First-principles data

crystal  symmetry  system  functional  remark  theoretical direct gap Eg,dir [eV]  experimental value
trigonal Cd2SSe  P3m1, no. 156  +1.5% strain along the [0001] axis, no transverse cell relaxation  HSE06@PBE  -  1.401  -
rhombohedral Li2TaNbO6  R3, no. 146  under biaxial strain of +2% in the (0001) plane  DFT-PBE  -  3.496  -
monoclinic GaScO3  Cm, no. 8  -  DFT-HSE06  -  4.608  -
cubic Cu2O (cuprous oxide)  Pn-3m, no. 224  under biaxial strain of +2.4% in the (001) plane  MS2  -  0.570  unstrained Cu2O (Pn-3m): band gap 2.0 eV (bulk)
trigonal AgLiClBr  P3m1, no. 156  -  GW (G0W0@PBE)  -  3.922  -
LaCuOSe  P4/nmm  +1% uniaxial strain along [100]  DFT-HSE06  -  2.657  unstrained LaCuOSe (P4/nmm): band gap 2.8 eV (direct)
SnSi2O6  C2  at 1.5 GPa  HSE06@PBE  -  5.547  -
SnPtS3Se  P3m1  -0.8% biaxial strain in the (0001) plane  DFT-HSE06  -  2.126  -
beta-tin nitride  -  ε_[0001] = +2%, uniaxial  WC  doubtful: the gap is so narrow that the bands may be crossed or inverted  0.068  unstrained Sn3N4 (γ, spinel, Fd-3m): band gap 1.55 eV
monoclinic Al6N5P  Cm, no. 8  under biaxial strain of -1% in the (001) plane  DFT-r2SCAN  -  1.043  -
ScSb3Se4Te2  R3m  -  DFT (LDA)  -  0.177  -
orthorhombic Na2NiO2  Immm, no. 71  +3% strain along the [100] axis, no transverse cell relaxation  B3LYP  -  3.863  -
trigonal Al3PAsSb  P3m1, no. 156  -  DFT (LDA)  -  0.631  -
tetragonal perovskite barium titanate  -  ε_[100] = +1%, uniaxial  GW (G0W0@PBE)  -  3.639  unstrained BaTiO3 (tetragonal, P4mm): smallest direct gap 3.05 eV (single crystal, 298 K, from k^2 extrapolation, optical absorption edge)
Sr2SnZrO6  Amm2  -  mBJ  -  3.958  -
tetragonal LiAsO2 (lithium metaarsenite)  P4mm, no. 99  -  DFT-r2SCAN  -  1.819  -
tetragonal InAl2F9  P4/mmm, no. 123  -  DFT-PBE  -  4.720  -
GaAlO3  R3m  -3% uniaxial strain along [1-100]  DFT (LDA)  -  1.976  GaAlO3 (alloy, R-3c): band gap 6.45 eV (film, XPS energy-loss onset)
rhombohedral AlIn3O6  R3, no. 146  under biaxial strain of -1.6% in the (0001) plane  HSE03  -  3.116  -
β-gallium(III) selenide  Cc, no. 9  ε_biax = -1.5% in the (100) plane, all other strains zero  HSE06@PBE  -  1.814  unstrained Ga2Se3 (β, Cc): band gap 1.98 eV (300 K, electrical)
rock-salt indium nitride  -  pressure: 12 GPa  TPSS  -  1.131  InN (P63mc) at ambient pressure: band gap 0.68 eV (300 K, direct)
hexagonal BaInBO3F2  P-62c, no. 190  -  DFT-r2SCAN  -  4.872  -
monoclinic BaSrTi2O6 (BST50)  Pm, no. 6  ε_[010] = +2.25%, uniaxial  DFT-HSE06  doubtful: the cells may differ in a second way, such as a distortion that only some of them made, so their differences needn't come from the stated change  3.581  BaSrTi2O6 (alloy, Pm-3m): smallest direct gap 3.96 eV (film, optical transmittance)
MgZn4CdS6  C2  -  DFT-PBEsol  -  1.991  -
monoclinic NaMgAlSe3  C2/c, no. 15  -  PBE0@PBE  -  2.844  -
wurtzite boron arsenide  P63mc, no. 186  under biaxial strain of -2.4% in the (0001) plane  DFT (LDA)  -  2.559  unstrained BAs (zinc blende, F-43m): smallest direct gap 4.12 eV (300 K, spectroscopic ellipsometry)
orthorhombic ZrHf3O8  Pmmm, no. 47  lattice parameters set to ZrTi3O8 values  DFT-PBE  -  3.933  -
perovskite barium zirconium sulfide  -  under biaxial strain of +1.5% in the (010) plane  DFT-PBEsol  -  0.942  unstrained BaZrS3 (Pnma): band gap 1.92 eV (single crystal, 295 K, band-to-band photoluminescence)
tetragonal CsNaPb2Br6  P4/mmm, no. 123  -  DFT-PBE  -  1.707  -
tetragonal ScGaP2O8  P-4, no. 81  -  DFT-PBEsol  -  5.049  -
rhombohedral BiAlO3  R-3c, no. 167  -  PBE0  -  4.278  -
trigonal ScGe2SbTe5  P3m1, no. 156  under biaxial strain of -3% in the (0001) plane  DFT-HSE06  -  0.616  -